{"formula": "MnAlBO5", "sg": "P4/nmm", "xc": "r²SCAN+U", "cell volume per atom [Å³ per atom]": 10}
{"formula": "tetragonal ordered MgTe0.8S0.2", "sg": "I-4m2", "xc": "r²SCAN+rVV10", "enthalpy of formation [eV atom⁻¹]": -1.1}
{"formula": "B-phase vanadium dioxide", "expt.": "volume = 11.42 Å³/atom (diffraction)", "xc": "r²SCAN+U", "cell volume per atom [Å³ per atom]": 11}
{"formula": "Bi2B6O9", "sg": "P321", "xc": "r²SCAN+rVV10", "incompressibility [GPa]": 41}
{"formula": "tetragonal Cs2SrCdI6", "sg": "I4/m", "case": "(1 1 0) facet", "xc": "r²SCAN+rVV10", "surface formation energy [J/m2]": 0.2}
{"formula": "monoclinic NiMo2O7", "sg": "C2", "xc": "r²SCAN+U+rVV10", "theoretical minimum direct band gap [eV]": 2.17}
{"formula": "orthorhombic NiTiMoO6", "sg": "Pbcn", "xc": "r²SCAN+U", "cell volume per atom [Å³ per atom]": 11}
{"formula": "BaMgVF6", "sg": "Pbcn", "xc": "r²SCAN+U", "remark": "the magnetic order is undecided", "net magnetization [μ_B/atom]": 0.0}
{"formula": "rhombohedral aluminum monotelluride (AlTe)", "sg": "R3m", "xc": "DFT (r2SCAN)", "mass per unit volume [g/cm³]": 3.92, "ΔE vs. competing phases [meV atom⁻¹]": -3, "cohesion energy [eV atom⁻¹]": 3.40}
{"formula": "triclinic CsFe12Si16O48", "sg": "P1", "xc": "r²SCAN+U+rVV10", "incompressibility [GPa]": 58}
{"formula": "triclinic Sn2(PO4)F", "sg": "P-1", "xc": "r²SCAN+rVV10", "enthalpy of formation [eV atom⁻¹]": -2.1}
{"formula": "BiSc2O5", "sg": "P1", "xc": "the learned potential PET-MAD, at its own relaxed structure and not DFT's", "MLIP-relaxed volume [Å³ per atom]": 12.89, "formation energy ΔE_f with structures relaxed and evaluated by a machine-learned interatomic potential [eV atom⁻¹]": -2.763, "MLIP energy above competing phases (MLIP-relaxed structures) [meV atom⁻¹]": 72}